Computed values

compound  symmetry  functional  result  expt.
vacancy-ordered double perovskite Cs2TcCl6  Fm-3m  r²SCAN+rVV10  mean Tc spin magnetic moment including the spin polarization it induces 3 Bohr magnetons  -
monoclinic NaBS4O14  #14  HSE  computed E_g 7.87 eV  -
MgNiPt2  Cmmm  r²SCAN  saturation magnetic polarisation J_s 0.23 T; degree of spin polarisation at the Fermi energy -44 %  -
orthorhombic Ca2LaZn3  #65  r²SCAN  N(E_F) 0.67 per eV per atom  -
rhombohedral HgBiAs  #160  r²SCAN+rVV10  ΔH_f 0.07 eV/atom  -
tetragonal Sr2CeN2Cl2  #139  r²SCAN  electron effective mass for density of states calculations 30 m0; effective DOS N_c (T = 300 K) 4.2e+21 cm⁻³; energy offset of the second conduction band from the first 0.00 eV; hole mass 1.2 m0; DOS effective mass m*_DOS (holes) 12 m0; effective valence band density of states (300 K) 1e+21 cm⁻³  -
monoclinic Ni5Ge  #12  r²SCAN  Ni 3d electron count per atom (filled states) 8.9; band center ε_3d − E_F of occupied Ni states -2.11 eV; Ge 4s electron count per atom (filled states) 1.5; band center ε_4s − E_F of occupied Ge states -10.10 eV; Ge 4p electron count per atom (filled states) 3.2; band center ε_4p − E_F of occupied Ge states -5.02 eV  -
rhombohedral BiScF6  #148  r²SCAN  energy spacing of the two uppermost valence bands 1.61 eV  -
orthorhombic EuLu2Se4  #62  r²SCAN+rVV10  electron m* (∥ b) 0.27 m0; effective electron mass in the c direction 0.69 m0; m_e*[100] 1.3 m0  -
tetragonal PrMgSn  #139  r²SCAN  shear modulus 39.0 GPa; Young modulus 95.1 GPa; ν 0.22; ρ 5.63 g/cm³; inverse volume compressibility 56.3 GPa; elastic anisotropy (universal index) 0.67  -
Ba4IrSe  C2/m  r²SCAN+rVV10  Ba 5p electron count per atom (filled states) 6.0; band center ε_5p − E_F of occupied Ba states -14.20 eV; Ir 5d electron count per atom (filled states) 8.9; band center ε_5d − E_F of occupied Ir states -1.91 eV; Se 4p electron count per atom (filled states) 5.5; band center ε_4p − E_F of occupied Se states -3.52 eV  -
NaNbO3  Pmn21  r²SCAN  ΔH_f -2.74 eV/atom  NaNbO3 (orthorhombic perovskite, Pbcm): formation enthalpy -1299 kJ/mol (powder, 298 K, oxide melt solution calorimetry with thermochemical cycle)
trigonal Mg2In2S5  #164  r²SCAN+rVV10  energy spacing of the two uppermost valence bands 0.00 eV  -
tetragonal Ba6Bi4O  #128  r²SCAN+rVV10  Ba 5p electron count per atom (filled states) 5.9; barium 5p band centre (filled states only, valence band top at zero) -13.86 eV; Bi 6s electron count per atom (filled states) 1.8; bismuth 6s band centre (filled states only, valence band top at zero) -10.00 eV; Bi 6p electron count per atom (filled states) 4.5; bismuth 6p band centre (filled states only, valence band top at zero) -1.47 eV  -
rhombohedral Rb3Tl3PbCl8  #166  HSE  computed smallest valence-to-conduction band separation at the same k-point 4.48 eV; computed band gap with SOC 4.18 eV; computed lowest direct bandgap including spin-orbit interaction 4.18 eV  -
monoclinic LaVOSe2  #12  r²SCAN  ρ 6.23 g/cm³  -